| crystal | symmetry | system | method | remark | result | observed |
|---|---|---|---|---|---|---|
| h-magnesium monoxide | - | - | SG4 | - | computed smallest direct gap 3.233 eV | MgO (rock salt, Fm-3m): band gap 7.7 eV |
| BeZn3SeTe3 | Cm | - | hybrid DFT (HSE06) | - | computed smallest direct gap 2.018 eV | - |
| BeCdHgSe3 | P3m1 | - | DFT (r2SCAN) | - | computed smallest direct gap 0.717 eV | - |
| InS | Pnnm | -0.5% biaxial strain in the (100) plane | hybrid DFT (HSE06) | - | computed smallest direct gap 2.608 eV | unstrained InS (orthorhombic, Pnnm): smallest direct gap 2.58 eV (single crystal, 10 K, optical absorption) |
| ScGaAl2N4 | P4mm | - | MS0 | - | computed smallest direct gap 1.379 eV | - |
| magnesium zinc oxide (MgZnO<sub>2</sub>) | No. 187 | under 4.5 GPa | GW (G₀W₀@PBE) | - | computed smallest direct gap 3.934 eV | MgZnO2 (alloy, P63mc): band gap 4.5 eV (film) |
| monoclinic Lu2O3 | C2/m | - | hybrid DFT (HSE06) | - | computed smallest direct gap 5.693 eV | Lu2O3 (Ia-3): band gap 5.5 eV |
| zirconium tin platinum selenide (ZrSnPtSe<sub>6</sub>) | No. 8 | - | r2SCAN+D3(BJ) | - | computed smallest direct gap 1.197 eV | - |
| Cu2ZnSnS4 | I-4 | - | vdW-DF2 | - | computed smallest direct gap 0.158 eV | - |
| scandium aluminum nitride (ScAl<sub>2</sub>N<sub>3</sub>) | No. 119 | uniaxial strain ε = -1.5% along [100] | hybrid DFT (HSE06) | - | computed smallest direct gap 3.562 eV | - |
| Fr3At2IBr3Cl3 | Cm | - | M11 | - | computed smallest direct gap 7.679 eV | - |
| beryllium cadmium zinc telluride (BeCd<sub>2</sub>Zn<sub>3</sub>Te<sub>6</sub>) | No. 156 | - | GW (G₀W₀@r2SCAN) | - | computed smallest direct gap 2.006 eV | - |
| 2H-tungsten(IV) sulfide | - | under +3.6% shear between [0001] and [11-20] | HLE17 | - | computed smallest direct gap 1.702 eV | unstrained WS2 (P63/mmc): smallest direct gap 1.98 eV (300 K, A exciton transition energy, exciton binding not added) |
| SrZn2F6 | C2/m | +1.2% biaxial strain in the (001) plane | DD-r2SCANH | - | computed smallest direct gap 10.96 eV | - |
| BiInSb<sub>2</sub>S<sub>6</sub> | No. 8 | under 4 GPa | rVV10 | - | computed smallest direct gap 0.741 eV | - |
| sodium calcium chloride (Na<sub>2</sub>CaCl<sub>4</sub>) | No. 12 | - | hybrid DFT (HSE06) | - | computed smallest direct gap 6.481 eV; shear modulus (Hill average) 6.73 GPa; Young's modulus (Hill average) 17.97 GPa; Poisson's ratio (Hill average) 0.335; longitudinal speed of sound in a polycrystal 3.644 km/s; transverse speed of sound in a polycrystal 1.815 km/s | - |
| RbO<sub>3</sub>Cl | No. 11 | lattice fixed to that of KO<sub>3</sub>Cl | PBE0-1/3 | - | computed smallest direct gap 9.106 eV | - |
| K2RhO2F | P-3m1 | - | SOGGA11 | - | computed smallest direct gap 1.486 eV | - |
| Al<sub>5</sub>P<sub>2</sub>As<sub>2</sub>Bi | No. 160 | - | hybrid DFT (HSE06) | doubtful | computed smallest direct gap 0.705 eV | - |
| GaAl<sub>3</sub>As<sub>2</sub>P<sub>2</sub> | No. 156 | - | hybrid DFT (HSE06) | - | computed smallest direct gap 2.244 eV | - |
| SnBiO<sub>2</sub>Cl | No. 107 | - | hybrid DFT (HSE06) | - | computed smallest direct gap 2.444 eV; hole mass (harmonic mean over directions) 2.214 m_e | - |
| indium gallium aluminum arsenide (InGa<sub>2</sub>AlAs<sub>4</sub>) | No. 121 | - | sX-LDA | - | computed smallest direct gap 1.286 eV | - |
| BeCd2Te3 | P3m1 | +1.2% biaxial strain in the (0001) plane | evGW0@r2SCAN | - | computed smallest direct gap 2.193 eV | - |
| Ge<sub>2</sub>SeTe | No. 160 | - | hybrid DFT (HSE06) | - | computed smallest direct gap 1.474 eV | - |